Computed values

With r²SCAN+D3(BJ), we obtain for a sheet of Cu2WP2Cl2 in Fmm2, no. 42 (1 layer) a heat of formation of -0.07 eV atom⁻¹.

With r²SCAN, we obtain for silver on the germanium site in α-PbO2-type GeO2 in Pbcn, no. 60 (12.5% Ag) a net μ_spin per cell of 0.999 μB and a maximum site-projected spin moment of 0.363 μB.

With GGA-PBE, we obtain for the B2 NiAl (110) surface (12.1 Å film) a work function φ of 4.76 eV. Experiment gives it a work function of 4.81 eV (CsCl structure (B2), (110) face, photoemission low-energy cutoff).

Calculations on a sheet of beta-GaS (2 layers) with r²SCAN+D4 yield a valence band maximum below the vacuum level of 6.19 eV. Experiment gives GaS (P63/mmc) an ionisation energy of 6.5 eV.

Calculations on Ni substituting for Pd in PtPdSi2 in Pmn21 (1 in 8) with SevenNet-l3i5 (machine-learned potential) yield a substitutional energy of 0.16 eV.

With GGA-PBEsol, we obtain for the GeSi5 (010) surface in Imm2, no. 44 (5.8 Å film, hydrogen-capped) an E_vac − E_CBM of 3.33 eV.

Calculations on Hf2GeSiO8 in Imm2, no. 44 with MACE-MPA-0 (machine-learned potential) yield an atomic volume of 10.7 Å³ per atom.

With LAK, we obtain for germanium on the gallium site in ScGaN2 in R-3m, no. 166 (1 in 7) (remark: doubtful: it includes the strain energy of another functional's geometry) a substitutional energy of 2.43 eV.

With HSE, we obtain for the Pb2SnSe3 (100) surface in Immm, no. 71 (8.5 Å film) a theoretical band-gap energy of 1.46 eV. Experiment gives Pb2SnSe3 (alloy, Fm-3m) a band gap of 0.1 eV (film, doped, 2 K, infrared Landau-level magneto-spectroscopy).

With LDA, we obtain for PbCdTe2 in R-3m, no. 166 an average vF of 5.648 10⁵ m/s.

With PBE+D3(BJ), we obtain for bismuth on the sulfur site (site 5 of 6) in Mo4S6SeTe in Pm, no. 6 (1 in 12) a length of lattice vector a of 5.576 angstrom, a b-axis lattice constant of 3.223 angstrom, a unit cell dimension c of 12.61 angstrom, a ⟨dNN⟩ (dopant site, 3-fold coordination) of 2.866 angstrom and a ΔV/V (per-atom volumes) of 2.901 %.

With PBE+D3(BJ), we obtain for CsRbO2 in Imm2, no. 44 an atomic volume of 24.4 Å³ per atom.